DFT results

## delafossite ScCuO2 (R-3m)
LDA results
volume per atom: 12.2 Å^3/atom
expt.: volume 12.75 Å³/atom (diffraction)

## hexagonal close-packed rhenium, under biaxial strain of +2.4% in the (0001) plane
AM05 results
volume per atom: 14.9 Å^3/atom
expt.: unstrained Re (P63/mmc): volume 14.71 Å³/atom (diffraction)

## purple plague (gold dialuminide), at a pressure of 7.5 GPa
LDA (VWN) results
density of states within about 0.2 eV of the Fermi energy: 0.296 states/eV per atom
average Fermi velocity: 10.91 10⁵ m/s

## hexagonal cadmium(II) telluride
LDA results
calculated E_g (direct): 0.569 eV
expt.: CdTe (P63mc): band gap 1.47 eV (film, UV-Vis absorption)

## hafnium nickel germanide HfNiGe (F-43m), under biaxial strain of -2.4% in the (001) plane
LDA (VWN) results
conduction-band effective mass: 0.65 m_e

## TiTaGe2 (P4/mmm)
PBE results
density of states within about 0.2 eV of the Fermi energy: 0.771 states/eV per atom

## dilithium oxide (Fm-3m)
LDA results
modulus of rigidity (Hill average): 79.38 GPa
isotropic Young's modulus in the Voigt–Reuss–Hill (VRH) scheme: 185.9 GPa
stiffness matrix element C11: 229.1 GPa
stiffness matrix element C12: 26.73 GPa
stiffness matrix element C44: 67.44 GPa
Hill-averaged Poisson ratio: 0.171
expt.: Young's modulus 140 GPa (ceramic), C11 202 GPa (300 K, inelastic neutron scattering), C12 25 GPa, C44 59 GPa (300 K, inelastic neutron scattering)

## B2 CoAl (Pm-3m), at 6 GPa
EAM (force field) results
volume per atom: 10.6 Å^3/atom

## potassium lithium telluride KLiTe (P4/nmm), at a pressure of 2 GPa
LDA results
remark: doubtful
direction-averaged hole mass m_h (harmonic mean): 0.579 m_e

## AlB2-type MgB2 (P6/mmm), at 10 GPa
PBEsol results
cell length a: 3.012 angstrom
lattice constant c: 3.407 angstrom
density ρ: 2.849 g/cm3
⟨d_NN⟩: 1.971 angstrom
minimum distance from Mg to its nearest neighbors: 2.434 angstrom
largest Mg–ligand distance in the first coordination shell: 2.434 angstrom
expt.: MgB2 (AlB2 type, P6/mmm) at ambient pressure: density 2.62 g/cm³ (powder, directly measured); MgB2 (hexagonal, P6/mmm) at ambient pressure: a = 3.086, c = 3.522 Å

## hcp metallic silver (P63/mmc), +3% [1-100] uniaxial strain
PBEsol results
intrinsic resistivity at 300 K: 2.0 uOhm cm
expt.: unstrained Ag (Fm-3m): resistivity 1.63 μΩ cm (bulk)

## B2 ScMg (Pm-3m)
PBEsol results
volume per atom: 22.6 Å^3/atom

## fluorite-type plumbous fluoride, at a pressure of 5 GPa
PBEsol results
cell length a: 5.781 angstrom
density ρ: 8.430 g/cm3
⟨d_NN⟩: 2.503 angstrom
minimum distance from F to its nearest neighbors: 2.503 angstrom
largest F–ligand distance in the first coordination shell: 2.503 angstrom
volumetric change: -5.546 %
expt.: PbF2 (cubic, Fm-3m) at ambient pressure: density 7.68 g/cm³; PbF2 (β, fluorite, Fm-3m) at ambient pressure: a = 5.94 Å

## rock salt lanthanum monophosphide (Fm-3m)
PBEsol results
volume per atom: 26.7 Å^3/atom
expt.: volume 27.18 Å³/atom (diffraction)

## 3C-SiC (F-43m), +1% uniaxial strain along [110]
PBE+D3 results
remark: doubtful
direction-averaged hole mass m_h (harmonic mean): 0.494 m_e
strain-induced change in total energy: 1.430 meV atom⁻¹
uniaxial stress σ (positive in tension): 4.409 GPa
expt.: unstrained SiC (3C, F-43m): hole mass 0.45 m_e

## PtAg intermetallic (P4/mmm)
r2SCAN results
Debye temperature from elastic constants: 224.9 K